compound & space group & experiment & theory & result \\
\hline
NdTl3 & Pm-3m & - & r2SCAN & unscreened plasma frequency 6.0 eV; square root of the mean-square Fermi velocity 0.89 ×10⁶ m/s; N(EF) for both spins 0.48 per eV per atom; electron-phonon interaction constant λel-ph 0.57; transport electron-phonon coupling constant 0.58; phonon energy ħω where cumulative λtr(ω) reaches λtr/2 7.2 meV \\
In3Pt2 & P-3m1 & - & r2SCAN & unscreened plasma frequency 5.4 eV; square root of the mean-square Fermi velocity 1.05 ×10⁶ m/s; N(EF) for both spins 0.20 per eV per atom; electron-phonon interaction constant λel-ph 0.22; transport electron-phonon coupling constant 0.23; phonon energy ħω where cumulative λtr(ω) reaches λtr/2 8.9 meV \\
RhSnTb & P-62m & - & r2SCAN & ωp (E ∥ a) 2.7 eV; plasma energy along the c axis 4.3 eV \\
C49 hafnium disilicide & Cmcm & plasma energy 1.5 eV (Drude parameters from optical data collated by Nava et al.) & r2SCAN & ωp (E ∥ a) 4.3 eV; ħω_p,b 2.7 eV; plasma energy along the c axis 4.7 eV \\